- monoclinic molybdenum diphosphide [C2/m, no. 12]: PBE density of states within about 0.2 eV of the Fermi energy 0.248 states/eV per atom
- IrNiAs [P4/nmm]: PBE (remark: doubtful) density of states within about 0.2 eV of the Fermi energy 0.173 states/eV per atom
- rock-salt germanium carbide [Fm-3m, no. 225]: LDA density of states within about 0.2 eV of the Fermi energy 0.408 states/eV per atom, average band velocity magnitude at E_F 6.877 10⁵ m/s, E − E(R-3m) 712.2 meV atom⁻¹
- rhombohedral C₂HfN₃Zr₄ [R-3m, no. 166], under uniaxial strain of +3.6% in the [0001] direction: PBE density of states within about 0.2 eV of the Fermi energy 0.267 states/eV per atom, energy relative to the unstrained structure 18.17 meV atom⁻¹, uniaxial stress (tension positive) 12.94 GPa
- tetragonal ordered In₀.₅Ga₀.₅P [P4/mmm, no. 123]: r2SCAN density of states within about 0.2 eV of the Fermi energy 0.312 states/eV per atom
- monoclinic ordered Ba₀.₅Ca₀.₅Sb₂ [Pm, no. 6], +0.8% equibiaxial strain in (001): PBE (remark: doubtful) density of states within about 0.2 eV of the Fermi energy 0.233 states/eV per atom
- L21 Ni₂SnV: revPBE density of states within about 0.2 eV of the Fermi energy 1.083 states/eV per atom, average band velocity magnitude at E_F 2.189 10⁵ m/s, maximum atom-resolved spin moment 0.000 μB
- Pd [Fm-3m]: PBE density of states within about 0.2 eV of the Fermi energy 2.244 states/eV per atom, average band velocity magnitude at E_F 2.748 10⁵ m/s
- orthorhombic GeSiTaTi [Pmmm, no. 47], -3% equibiaxial strain in (001): vdW-DF-cx (remark: doubtful: the average over energy may be far from the value at the Fermi level itself, and can even change the other way) density of states within about 0.2 eV of the Fermi energy 0.514 states/eV per atom
- tetragonal HgN₂Ti₂ [P4mm, no. 99], 15 GPa: PBEsol density of states within about 0.2 eV of the Fermi energy 0.396 states/eV per atom
- monoclinic Ag₂Cu₃InSn₂ [Pm, no. 6], +1% equibiaxial strain in (100): r2SCAN density of states within about 0.2 eV of the Fermi energy 0.322 states/eV per atom, energy relative to the unstrained structure 1.092 meV atom⁻¹, average in-plane normal stress (+ tensile, − compressive) 1.023 GPa
- trigonal CdClHgSb [P3m1, no. 156], 0.5 GPa: PBE density of states within about 0.2 eV of the Fermi energy 0.226 states/eV per atom
- rhombohedral GeHgIr₄Mn₂ [R-3m, no. 166], +1.5% equibiaxial strain in (0001): PBEsol density of states within about 0.2 eV of the Fermi energy 0.617 states/eV per atom, spin polarization around the Fermi energy 86.39 %, maximum atom-resolved spin moment 3.470 μB
- CuS [P63mc]: r2SCAN density of states within about 0.2 eV of the Fermi energy 0.793 states/eV per atom
- tetragonal NbO₆Sn₂Ti [P4/mmm, no. 123]: rSCAN density of states within about 0.2 eV of the Fermi energy 0.274 states/eV per atom
- trigonal hafnium ditelluride [P-3m1, no. 164], under uniaxial strain of -1.2% in the [0001] direction: LDA (VWN) density of states within about 0.2 eV of the Fermi energy 0.308 states/eV per atom, average band velocity magnitude at E_F 5.188 10⁵ m/s
- HfN [Fm-3m], on the lattice of InN: SCAN density of states within about 0.2 eV of the Fermi energy 0.328 states/eV per atom, average band velocity magnitude at E_F 10.32 10⁵ m/s
- TiWSi4 [Amm2], -3.6% biaxial strain in the (001) plane: TPSS density of states within about 0.2 eV of the Fermi energy 0.547 states/eV per atom, energy relative to the unstrained structure 32.98 meV atom⁻¹, average in-plane normal stress (+ tensile, − compressive) -10.03 GPa
- PtNi3GeSi3 [Pm]: r2SCAN density of states within about 0.2 eV of the Fermi energy 0.291 states/eV per atom
- orthorhombic Bi₃Ga₅P₂ [Imm2, no. 44], -1.5% equibiaxial strain in (100): WC (remark: doubtful: the k-mesh, or the interpolation on it, may be too coarse) density of states within about 0.2 eV of the Fermi energy 0.068 states/eV per atom
- cubic scandium monotelluride [Fm-3m, no. 225], in the unit cell of ScSe: AM05 density of states within about 0.2 eV of the Fermi energy 0.511 states/eV per atom, average band velocity magnitude at E_F 7.350 10⁵ m/s
- Cr2HfTiN4 [P2/m], +1.2% shear strain between [100] and [010]: PBE density of states within about 0.2 eV of the Fermi energy 0.256 states/eV per atom, spin polarization around the Fermi energy -70.17 %, maximum atom-resolved spin moment 2.331 μB, energy relative to the unstrained structure 0.716 meV atom⁻¹, shear stress 1.966 GPa
- monoclinic ordered W₀.₈Mo₀.₂N [Cm, no. 8], 8 GPa: revPBE density of states within about 0.2 eV of the Fermi energy 0.529 states/eV per atom
- monoclinic C₄Hf₂WZr [C2/m, no. 12], -1% equibiaxial strain in (100): PBEsol density of states within about 0.2 eV of the Fermi energy 0.289 states/eV per atom, energy relative to the unstrained structure 4.380 meV atom⁻¹, average in-plane normal stress (+ tensile, − compressive) -5.902 GPa
- body-centered cubic vanadium: PBE density of states within about 0.2 eV of the Fermi energy 1.802 states/eV per atom, average band velocity magnitude at E_F 3.863 10⁵ m/s, Hill-averaged shear modulus G_H 38.62 GPa, Young's modulus (Voigt–Reuss–Hill average) 108.2 GPa, elastic stiffness c11 266.0 GPa, elastic stiffness c12 140.2 GPa [experimental value: shear modulus 46.9 GPa (polycrystal, 295 K, ultrasonic interferometry), Young's modulus 127 GPa, C11 227.9 GPa (single crystal, 293 K, ultrasonic), C12 118.7 GPa (single crystal, 298 K, adiabatic)]
- Mn2SeTe [P3m1]: PBEsol (remark: not the ground state; doubtful) density of states within about 0.2 eV of the Fermi energy 0.469 states/eV per atom, spin polarization around the Fermi energy -48.90 %
- La2AlRuO6 [P4/mmm], at 1.5 GPa: WC density of states within about 0.2 eV of the Fermi energy 0.344 states/eV per atom
- tetragonal N₂TiW [P4/mmm, no. 123]: PBE density of states within about 0.2 eV of the Fermi energy 0.505 states/eV per atom, average band velocity magnitude at E_F 6.464 10⁵ m/s
- LaNi2Ge2 [I4/mmm]: PBEsol density of states within about 0.2 eV of the Fermi energy 0.792 states/eV per atom
- monoclinic ordered W₀.₅Mo₀.₅ [C2/m, no. 12], +1.5% axial strain along [010] at fixed cross-section: PBEsol density of states within about 0.2 eV of the Fermi energy 0.545 states/eV per atom, energy relative to the unstrained structure 5.007 meV atom⁻¹, uniaxial stress (tension positive) 7.005 GPa
- hexagonal Al₂As₃Sc [P-6m2, no. 187]: PBEsol density of states within about 0.2 eV of the Fermi energy 0.237 states/eV per atom
- Se₄TaW, two-dimensional structure, biaxially strained in plane by +1.5%: LDA density of states within about 0.2 eV of the Fermi energy 0.521 states/eV per atom